formula	space group	case	method	remark	result	measured
MnP-type platinum monogermanide	Pnma, no. 62	ε$_{biax}$ = +1.6% in the (001) plane, all other strains zero	r²SCAN	-	density of states within about 0.2 eV of the Fermi level 0.240 states/eV per atom; energy relative to the unstrained cell 8.783 meV/atom; mean in-plane stress, positive in tension 5.309 GPa	-
Ge1 Ti1	P6$_3$/mmc, no. 194	-	GGA-PBE	without LO-TO splitting	highest zone-center phonon frequency 317 cm⁻¹	-
La1 Ru3 Si2	P6/mmm, no. 191	(0001) biaxial strain, ε = +3%	PET-MAD-S 1.6 (machine-learned potential)	-	volume 17 Å³ per atom	unstrained La1 Ru3 Si2 (P63/m): volume 16.55 Å³/atom (diffraction)
SiO$_2$ (silicon(IV) oxide)	P1, no. 1	ε$_{biax}$ = +1% in the (001) plane, all other strains zero	GGA-PBEsol	-	calculated smallest direct gap 5.628 eV	unstrained SiO2 (P42/mnm): optical gap 8.75 eV (single crystal, 290 K, optical absorption threshold)
Co1 Ge1 Ni1 Si1	Pmmm, no. 47	P = 12 GPa	rSCAN	-	density of states within about 0.2 eV of the Fermi level 0.484 states/eV per atom; mean Fermi velocity 5.039 10⁵ m/s	-
In2PAs	P-4m2	at 1 GPa	GGA-PBEsol	-	volume 27 Å³ per atom	-
ordered Hf$_{0.5}$Zr$_{0.5}$C	R$\bar{3}$m, no. 166	(0001) biaxial strain, ε = -1%	GGA-PBEsol	-	lattice constant a 3.247 Å; lattice constant c 32.32 Å; density 9.917 g/cm³; mean distance to the nearest neighbour 2.304 Å; shortest distance from Zr to its first shell of neighbours 2.317 Å; longest distance from Zr to its first shell of neighbours 2.320 Å	-
BiPO$_4$ (bismuth orthophosphate)	Cmcm, no. 63	(010) biaxial strain, ε = +1.5%	GGA-PBEsol	-	longest distance from Bi to its first shell of neighbours 2.667 Å; strain normal to the (010) plane -0.707 %	-
Co2 Pt1 Si6	Immm, no. 71	-	RPBE	-	density of states within about 0.2 eV of the Fermi level 0.281 states/eV per atom	-
NbF$_5$ (niobium(V) fluoride)	I4/m, no. 87	-	r²SCAN	doubtful: it includes the strain energy of another functional's geometry	formation energy -3.3 eV per atom	NbF5 (C2/m): formation enthalpy -1813.8 kJ/mol (298 K)
Mg2LaTe3F	P-6m2	+0.8% biaxial strain in the (0001) plane	GGA-PBEsol	-	strain normal to the (0001) plane -0.529 %	-
W2MoSi6	C222	+6.75% shear strain between [100] and [001]	GGA-PBE	-	energy relative to the unstrained cell 27.17 meV/atom; shear stress 9.462 GPa	-
L12 TiZn$_3$	Pm$\bar{3}$m, no. 221	-	GGA-PBEsol	-	volume 14 Å³ per atom	volume 15.20 Å³/atom (diffraction)
ordered Ga$_{0.75}$Al$_{0.25}$As	P$\bar{4}$m2, no. 115	-	GGA-PBE	-	lowest optical phonon at the zone centre (negative if imaginary) 65.98 cm⁻¹	-
SnSi7	P3m1	-1% biaxial strain in the (0001) plane	GGA-PBEsol	-	strain normal to the (0001) plane 0.378 %	-
B2 Cr3 Zr1	P6/mmm, no. 191	-	GGA-PBE	-	volume 11 Å³ per atom	-
Bi1 Na1 O2	P4mm, no. 99	-	HSE06	-	calculated smallest direct gap 2.147 eV	-
Sn2SiGe7C10	C2	+0.75% shear strain between [100] and [001]	GGA-PBE	-	mean distance to the nearest neighbour 2.001 Å; shortest distance from Ge to its first shell of neighbours 1.998 Å; longest distance from Ge to its first shell of neighbours 2.030 Å	-
Ba2 O6 Ti1 Zr1	Fm$\bar{3}$m, no. 225	(001) biaxial strain, ε = +1.5%	SCAN	-	volume 14 Å³ per atom	-
Au1 In1 Pd1 Sb1	F$\bar{4}$3m, no. 216	-	r²SCAN	-	density of states within about 0.2 eV of the Fermi level 0.704 states/eV per atom; mean Fermi velocity 5.542 10⁵ m/s	-
Al1 B3 N4	Pmm2, no. 25	P = 4.5 GPa	GFN1-xTB (tight binding)	-	calculated band gap 1.4 eV	-
Ag	Fm-3m	-	SCAN	-	mean Fermi velocity 14.67 10⁵ m/s	-
C4 Ta2 Ti1 V1	C2/m, no. 12	uniaxially strained by +2% along [010], zero transverse strain	GGA-PBEsol	-	calculated band gap 0.0 eV	-
V2Se5	I4/mmm	at 6 GPa	GGA-PBE	-	volume 28 Å³ per atom	-
ordered Hf$_{0.5}$Zr$_{0.5}$N	P4/nmm, no. 129	-	GGA-PBEsol	-	volume 12 Å³ per atom	-
filled skutterudite LaRu$_4$P$_{12}$	-	uniaxial strain ε = +1% along [001]	GGA-PBEsol	-	density of states within about 0.4 eV of the Fermi level 0.209 states/eV per atom; energy relative to the unstrained cell 1.187 meV/atom; uniaxial stress, positive in tension 2.524 GPa	-
Al5 B2 P7	R3m, no. 160	-	r²SCAN	-	hole mass (harmonic mean over directions) 0.357 m_e	-
Zn2GeSiN4	Pc	+1.5% biaxial strain in the (001) plane	GGA-PBEsol	-	calculated smallest direct gap 2.564 eV	-
Ba2 O6 Sn1 Ti1	Fm$\bar{3}$m, no. 225	(001) biaxial strain, ε = +1.6%	r²SCAN	-	calculated band gap 3.1 eV	-
Al1 C2 Hf1	P4/mmm, no. 123	-	GGA-PBE	-	density of states within about 0.2 eV of the Fermi level 0.602 states/eV per atom; mean Fermi velocity 4.348 10⁵ m/s	-
O2 Pd1 Sr1	P4/mmm, no. 123	ε$_{biax}$ = +2% in the (100) plane, all other strains zero	GGA-PBEsol	-	density of states within about 0.2 eV of the Fermi level 0.557 states/eV per atom; mean Fermi velocity 2.491 10⁵ m/s; energy relative to the unstrained cell 8.420 meV/atom; mean in-plane stress, positive in tension 4.681 GPa	-
pyrite-type palladium diarsenide	-	-	r²SCAN	-	volume 18 Å³ per atom	volume 17.87 Å³/atom (diffraction)